At the PET-OMat-S (machine-learned potential) level, B2NP (space group No. 8) shows a shear modulus (Hill average) of 145.0 GPa, a Young's modulus (Hill average) of 341.5 GPa, a highest zone-centre vibration of the computed cell of 986.2 cm⁻¹ and an energy relative to the R3m order of -8.774 meV/atom.
According to DFT-PBE, Al2NP (space group No. 156) has a shear modulus (Hill average) of 52.54 GPa, a Young's modulus (Hill average) of 135.6 GPa, an elastic constant C11 of 167.6 GPa, an elastic constant C12 of 81.28 GPa, an elastic constant C13 of 59.39 GPa and an elastic constant C33 of 241.1 GPa.
At the DFT-PBEsol level, SnNa2O2 (space group No. 19) shows a shear modulus (Hill average) of 23.46 GPa, a Young's modulus (Hill average) of 56.97 GPa, a Poisson's ratio (Hill average) of 0.214, a longitudinal speed of sound in a polycrystal of 4.019 km/s and a transverse speed of sound in a polycrystal of 2.423 km/s.
According to SevenNet-0 (machine-learned potential), C15 ZrMn2 (space group Fd-3m) has a shear modulus (Hill average) of 16.73 GPa, a Young's modulus (Hill average) of 48.63 GPa, an elastic constant C11 of 203.5 GPa, an elastic constant C12 of 157.8 GPa, an elastic constant C44 of 13.54 GPa and a Poisson's ratio (Hill average) of 0.453.
According to MACE-MPA-0 (machine-learned potential), GeSi3C (space group No. 160) has a shear modulus (Hill average) of 39.90 GPa, a Young's modulus (Hill average) of 104.7 GPa, an elastic constant C11 of 135.1 GPa, an elastic constant C12 of 58.01 GPa, an elastic constant C13 of 64.52 GPa and an elastic constant C33 of 210.9 GPa.
At the EAM (force field) level, Ni4PdPtFe2 (space group No. 47) shows a shear modulus (Hill average) of 54.74 GPa, a Young's modulus (Hill average) of 147.9 GPa, a Poisson's ratio (Hill average) of 0.351, a longitudinal speed of sound in a polycrystal of 4.595 km/s, a transverse speed of sound in a polycrystal of 2.201 km/s and an elastic Debye temperature of 322.7 K.
At the DFT-PBEsol level, TiSiC2 (space group No. 160) shows a shear modulus (Hill average) of 64.03 GPa, a Young's modulus (Hill average) of 172.7 GPa, an elastic constant C11 of 349.2 GPa, an elastic constant C12 of 113.5 GPa and an elastic constant C13 of 102.2 GPa.
According to MACE-MPA-0 (machine-learned potential), ZrSc2BaO6 (space group No. 14) has a shear modulus (Hill average) of 38.69 GPa and a Young's modulus (Hill average) of 102.6 GPa.
At the MACE-MPA-0 (machine-learned potential) level, VTa2C2Si (space group No. 107) shows a shear modulus (Hill average) of 97.21 GPa, a Young's modulus (Hill average) of 256.4 GPa, an elastic constant C11 of 390.0 GPa, an elastic constant C12 of 192.7 GPa, an elastic constant C13 of 136.4 GPa and an elastic constant C33 of 413.2 GPa.
As measured, C (cubic, Fd-3m) at ambient pressure has a C11 of 1079 GPa (single crystal). As measured, C (diamond, Fd-3m) at ambient pressure has a shear modulus of 540 GPa (298 K, polycrystalline average), a Young's modulus of 1000 GPa, a C12 of 125 GPa (300 K) and a C44 of 574 GPa (single crystal, 300 K, inelastic X-ray scattering). At the PET-MAD-S 1.6 (machine-learned potential) level, cubic diamond (C) (external pressure of 8 GPa) shows a shear modulus (Hill average) of 507.0 GPa, a Young's modulus (Hill average) of 1098 GPa, an elastic constant C11 of 1041 GPa, an elastic constant C12 of 138.6 GPa and an elastic constant C44 of 548.0 GPa.
In experiments on CeO2 (Fm-3m), the shear modulus is 82.7 GPa (cubic fluorite, ceramic, ultrasonic shear sound speed and XRD density), the Young's modulus is 200 GPa (ceramic, 297 K), the C11 is 403 GPa (fluorite, single crystal, 298 K), the C12 is 105 GPa (fluorite, single crystal, 298 K) and the C44 is 60 GPa (fluorite, single crystal, 298 K). At the vdW-DF-cx+U level, cubic CeO2 shows a shear modulus (Hill average) of 81.70 GPa, a Young's modulus (Hill average) of 215.3 GPa, an elastic constant C11 of 360.4 GPa, an elastic constant C12 of 115.0 GPa and an elastic constant C44 of 61.89 GPa.
At the PET-OMat-S (machine-learned potential) level, Na2FeCoAs2 (space group P-4m2) shows a shear modulus (Hill average) of 28.54 GPa, a Young's modulus (Hill average) of 70.53 GPa, an elastic constant C11 of 101.9 GPa, an elastic constant C12 of 26.68 GPa, an elastic constant C13 of 28.89 GPa and an elastic constant C33 of 49.63 GPa.
At the MACE-MPA-0 (machine-learned potential) level, ordered Hg0.5Zn0.5S (space group No. 156) shows a shear modulus (Hill average) of 20.85 GPa, a Young's modulus (Hill average) of 55.72 GPa, an elastic constant C11 of 81.94 GPa, an elastic constant C12 of 44.49 GPa, an elastic constant C13 of 37.29 GPa and an elastic constant C33 of 110.3 GPa.
According to DFT-PBEsol, Al2PAs (space group P3m1) has a shear modulus (Hill average) of 40.96 GPa, a Young's modulus (Hill average) of 104.8 GPa, an elastic constant C11 of 139.8 GPa, an elastic constant C12 of 55.54 GPa and an elastic constant C13 of 40.76 GPa.
At the MACE-MPA-0 (machine-learned potential) level, SnCdCu2O4 (space group No. 164) shows a shear modulus (Hill average) of 25.07 GPa, a Young's modulus (Hill average) of 69.36 GPa, an elastic constant C11 of 130.3 GPa, an elastic constant C12 of 58.37 GPa, an elastic constant C13 of 83.04 GPa and an elastic constant C33 of 235.2 GPa.
At the PET-OMAD-S (machine-learned potential) level, WCuSr2S6 (space group No. 225) shows a shear modulus (Hill average) of 10.30 GPa, a Young's modulus (Hill average) of 29.60 GPa, an elastic constant C11 of 85.87 GPa, an elastic constant C12 of 74.41 GPa and an elastic constant C44 of 15.25 GPa.
According to MACE-MPA-0 (machine-learned potential), Pd3CoSiGe3 (space group No. 6) has a shear modulus (Hill average) of 49.88 GPa and a Young's modulus (Hill average) of 132.7 GPa.
At the MACE-MPA-0 (machine-learned potential) level, Cu3Co3FeW (space group No. 115) shows a shear modulus (Hill average) of 82.45 GPa, a Young's modulus (Hill average) of 214.7 GPa, an elastic constant C11 of 249.6 GPa, an elastic constant C12 of 153.2 GPa, an elastic constant C13 of 145.9 GPa and an elastic constant C33 of 238.8 GPa.
According to DFT-r2SCAN, Zr3GeO8 (space group No. 65) has a shear modulus (Hill average) of 107.5 GPa, a Young's modulus (Hill average) of 277.9 GPa, a Poisson's ratio (Hill average) of 0.293, a longitudinal speed of sound in a polycrystal of 8.184 km/s and a transverse speed of sound in a polycrystal of 4.429 km/s.
According to MACE-MPA-0 (machine-learned potential), PdGeAs (space group No. 216) has a shear modulus (Hill average) of 11.48 GPa, a Young's modulus (Hill average) of 32.94 GPa, an elastic constant C11 of 109.1 GPa, an elastic constant C12 of 70.55 GPa, an elastic constant C44 of 8.01 GPa and a Poisson's ratio (Hill average) of 0.434.
According to SevenNet-0 (machine-learned potential), CrTiSr2O6 (space group No. 123) has a shear modulus (Hill average) of 65.32 GPa, a Young's modulus (Hill average) of 171.2 GPa, an elastic constant C11 of 215.5 GPa, an elastic constant C12 of 125.6 GPa, an elastic constant C13 of 113.2 GPa and an elastic constant C33 of 218.9 GPa.
According to SevenNet-l3i5 (machine-learned potential), Au2S3I (space group R-3m) has a shear modulus (Hill average) of 6.75 GPa, a Young's modulus (Hill average) of 19.08 GPa, an elastic constant C11 of 44.82 GPa, an elastic constant C12 of 27.38 GPa, an elastic constant C13 of 34.04 GPa and an elastic constant C33 of 61.20 GPa.
At the PET-MAD-S 1.6 (machine-learned potential) level, AgW3 (space group No. 10) shows a shear modulus (Hill average) of 102.0 GPa, a Young's modulus (Hill average) of 266.2 GPa, a Poisson's ratio (Hill average) of 0.305, a longitudinal speed of sound in a polycrystal of 4.644 km/s, a transverse speed of sound in a polycrystal of 2.458 km/s and an elastic Debye temperature of 323.2 K.
At the PET-OMat-S (machine-learned potential) level, SmTe (space group No. 194) (relaxed from the NiAs structure type) shows a shear modulus (Hill average) of 23.08 GPa, a Young's modulus (Hill average) of 61.13 GPa, an energy relative to the rocksalt structure of 2.60 meV/atom, a Poisson's ratio (Hill average) of 0.325, a longitudinal speed of sound in a polycrystal of 3.489 km/s and a transverse speed of sound in a polycrystal of 1.778 km/s.
At the PBEsol+D3(BJ) level, ordered Ga0.25Al0.75N (space group No. 215) shows a shear modulus (Hill average) of 112.1 GPa, a Young's modulus (Hill average) of 285.1 GPa, an elastic constant C11 of 289.3 GPa, an elastic constant C12 of 167.7 GPa and an elastic constant C44 of 168.7 GPa.
According to MACE-MPA-0 (machine-learned potential), Fe2BiLaO6 (space group No. 146) has a shear modulus (Hill average) of 56.99 GPa, a Young's modulus (Hill average) of 147.1 GPa, an elastic constant C11 of 238.7 GPa, an elastic constant C12 of 121.6 GPa, an elastic constant C13 of 58.91 GPa and an elastic constant C33 of 150.9 GPa.
According to PET-OMAD-S (machine-learned potential), Ga2NP (space group No. 115) has a shear modulus (Hill average) of 63.62 GPa, a Young's modulus (Hill average) of 161.0 GPa, an elastic constant C11 of 220.8 GPa, an elastic constant C12 of 37.20 GPa, an elastic constant C13 of 87.35 GPa and an elastic constant C33 of 163.0 GPa.
At the MACE-MPA-0 (machine-learned potential) level, AlAuEr (space group No. 216) shows a shear modulus (Hill average) of 19.14 GPa, a Young's modulus (Hill average) of 52.50 GPa, an elastic constant C11 of 94.38 GPa, an elastic constant C12 of 55.07 GPa, an elastic constant C44 of 18.80 GPa and a Poisson's ratio (Hill average) of 0.372.
At the PET-OMAD-S (machine-learned potential) level, VTaLi2Se6 (space group No. 146) shows a shear modulus (Hill average) of 16.12 GPa, a Young's modulus (Hill average) of 43.09 GPa, an elastic constant C11 of 70.83 GPa, an elastic constant C12 of 25.81 GPa, an elastic constant C13 of 32.09 GPa and an elastic constant C33 of 73.71 GPa.
At the PET-MAD-S 1.6 (machine-learned potential) level, TaSiC2 (space group No. 156) shows a shear modulus (Hill average) of 115.2 GPa, a Young's modulus (Hill average) of 292.7 GPa, an elastic constant C11 of 382.4 GPa, an elastic constant C12 of 103.7 GPa, an elastic constant C13 of 126.9 GPa and an elastic constant C33 of 442.2 GPa.
According to MACE-MPA-0 (machine-learned potential), SnZnLi2S4 (space group No. 82) has a shear modulus (Hill average) of 19.90 GPa, a Young's modulus (Hill average) of 50.76 GPa, an elastic constant C11 of 53.52 GPa, an elastic constant C12 of 25.74 GPa, an elastic constant C13 of 32.29 GPa and an elastic constant C33 of 51.69 GPa.
According to PET-OMat-S (machine-learned potential), ordered Mg0.5Cd0.5S0.25Te0.75 (space group No. 25) has a shear modulus (Hill average) of 13.93 GPa, a Young's modulus (Hill average) of 37.16 GPa, a Poisson's ratio (Hill average) of 0.334, a longitudinal speed of sound in a polycrystal of 3.558 km/s, a transverse speed of sound in a polycrystal of 1.776 km/s and an elastic Debye temperature of 186.2 K.